Simulation summary

Within MACE-MPA-0 (machine-learned potential), ScBi2AlO6 in R-3 is found to have a volume of 12.8 Å³ per atom.
Within DFT-PBEsol, SnGeSi4O12 in C2 (-0.8% biaxial strain in the (001) plane) is found to have a mean electron effective mass of 0.73 electron masses.
ThIr2Si2 in P4/nmm (+3% biaxial strain in the (001) plane) was studied in rev-vdW-DF2, where its density of states within about 0.2 eV of the Fermi level equals 0.534 states/eV per atom.
SnGe3Si2N8 in Pm (-1.6% uniaxial strain along [010]) was studied in DFT-PBEsol, where its lattice constant a equals 7.996 Å, its lattice constant b equals 3.023 Å, its lattice constant c equals 8.093 Å, its density equals 4.916 g/cm³, its mean distance to the nearest neighbour equals 1.794 Å and its shortest distance from N to its first shell of neighbours equals 1.704 Å.
LiZnF3 in Pm-3m was studied in GW (G0W0@LDA), where its calculated band gap equals 2.74 eV.
Within rev-vdW-DF2, LiPdAl2 in Fm-3m (at 5 GPa) is found to have a volume of 13.5 Å³ per atom. As measured, LiPdAl2 (Fm-3m) at ambient pressure has a volume of 13.81 Å³/atom (diffraction).
zuktamrurite (FeP2) (+4.5% biaxial strain in the (001) plane) was studied in DFT-PBE, where its volume equals 13.7 Å³ per atom.
Within DFT-PBEsol, ScInGa2O6 in R3 (R3 order with 38% unlike pairs) is found to have a volume of 10.9 Å³ per atom.
Within DFT-HSE06, GeSi3 in P3m1 is found to have a calculated smallest direct gap of 1.361 eV.
Within DFT-r2SCAN, GaP is found to have a calculated band gap of 1.90 eV. Experimentally, it has a band gap of 2.24 eV (300 K).
Within PBE+U, Eu2Zn2In in P4/mbm is found to have a largest spin moment on one atom of 6.760 μB.
Within DFT-PBE, InGaPAs in R3m (-1% biaxial strain in the (0001) plane) is found to have a strain normal to the (0001) plane of 0.493 %.